Simulation summary

SevenNet-l3i5 (machine-learned potential) gives CePbAl2O6 in R32 a lowest zone-centre optic mode frequency (negative when imaginary) of -104.4 cm⁻¹.

r2SCAN+rVV10 gives Ta3NbWMo3 in Cmm2 a DOS near E_F (about ±0.2 eV) of 0.694 states/eV per atom.

CHGNet 0.3.0 (machine-learned potential) predicts that MoCrSi2 in P2_1 (-1.6% equibiaxial strain in (100)) has a V/N of 13.3 Å3/atom.

DFT-PBE gives potassium hexaiodorhenate in Fm-3m (remark: not the ground state) a V/N of 42.3 Å3/atom. Experimentally, K2ReI6 (Pc) has a volume of 38.75 Å³/atom (295 K, diffraction).

DFT-PBEsol gives cobalt(II) selenide in P6_3/mmc (under 3 GPa) an a-axis lattice constant of 3.529 Å, a lattice parameter c of 5.074 Å, a calculated density of 8.370 g/cm^3, an average nearest-neighbour interatomic distance of 2.400 Å, a minimum first-shell distance around Se of 2.400 Å and a d_max from Se to its first coordination shell of 2.400 Å. Experiment gives CoSe (B8, P63/mmc) at ambient pressure a density of 7.647 g/cm³. Experiment gives CoSe (NiAs type, P63/mmc) at ambient pressure a = 3.61, c = 5.28 Å (composition may deviate from nominal).

DFT-r2SCAN gives Ta3AlC2 in P6_3/mmc (-2.25% strain applied along the [0001] axis) a DOS near E_F (about ±0.4 eV) of 0.196 states/eV per atom, a ΔE vs. the undeformed cell of 7.635 meV atom⁻¹ and a uniaxial stress σ (positive in tension) of -7.786 GPa.

SevenNet-l3i5 (machine-learned potential) gives NaLiNb2O6 in R3 a heat of formation of -2.44 eV atom⁻¹.

PET-OMAD-S (machine-learned potential) predicts that Cu2InAlTe4 in I-4 (-2.4% uniaxial strain along [110]) has a ΔE vs. the undeformed cell of 3.001 meV atom⁻¹ and a uniaxial stress σ (positive in tension) of -1.414 GPa.

PBE+SOC gives a two-dimensional crystal of TaW2S3Se3 a DOS near E_F (about ±0.2 eV) of 0.352 states/eV per atom.

DFT-PBEsol gives Hf4Ta2CN5 in P-3m1 a DOS near E_F (about ±0.4 eV) of 0.236 states/eV per atom.

HSE03 gives BaVS3 in P63/mmc a magnetic moment of 0.20 μ_B/atom.

DFT-PBE gives Zn2Sc3AlO8 in R-3m a m_h* (harmonic average over directions) of 0.946 mₑ.

SevenNet-0 (machine-learned potential) predicts that GeZn3O4 in P3m1 has a heat of formation of -1.29 eV atom⁻¹.

SevenNet-0 (machine-learned potential) gives VSn3S7Te in R3m a bulk modulus of 32 GPa.

DFT-r2SCAN gives KBBF (KBe2BO3F2) a theoretical band-gap energy of 6.62 eV. When KBe2BO3F2 (R32) is measured, the optical gap is 8.45 eV (UV absorption edge).

RPBE+D3 predicts that zinc-blende gallium nitride in F-43m has a G_VRH of 93.01 GPa, a Young's modulus E in the Hill approximation of 238.1 GPa, a C11 of 251.7 GPa, a C12 of 144.6 GPa, a C44 of 134.6 GPa and a ν_VRH of 0.280. As measured, GaN (F-43m) has a C11 of 285 GPa (4.7 K, picosecond acoustics). As measured, GaN (F-43m) has a Young's modulus of 293 GPa (film, Berkovich nanoindentation), a C12 of 149 GPa (film, 515 nm, 295 K, surface Brillouin scattering) and a C44 of 157.7 GPa (film, 515 nm, 295 K, surface Brillouin scattering). As measured, GaN (P63mc) has a shear modulus of 123 GPa (isotropic average of measured elastic constants) and a Poisson's ratio of 0.18 (single crystal, 298 K).

MACE-MPA-0 (machine-learned potential) gives AuNi3In2 in P-6m2 (remark: without LO-TO splitting) an ω_max(Γ) of 226 cm⁻¹.

DFT-PBEsol gives BaAg2S2 in P-3m1 a heat of formation of -0.90 eV atom⁻¹.

DFT-PBE predicts that La2NiGe3 in P6/mmm has a heat of formation of -0.81 eV atom⁻¹.

PBEsol+D3(BJ) gives Cu2Te in Fm-3m a V/N of 17.6 Å3/atom.

PET-OMat-S (machine-learned potential) gives CsRbAl2Cl6 in F-43m a lowest zone-centre optic mode frequency (negative when imaginary) of 21.14 cm⁻¹.

DFT-PBEsol gives a two-dimensional crystal of PdTa2S5Se (uniaxial strain of +1% parallel to the shortest primitive vector) a theoretical band-gap energy of 0.00 eV.

MS2 gives Ba2RuNbO6 in P4/mmm a magnetic moment of 0.11 μ_B/atom.

DFT-r2SCAN predicts that In2GaP3 in P3m1 (remark: doubtful: it includes the strain energy of another functional's geometry) has a heat of formation of -0.38 eV atom⁻¹.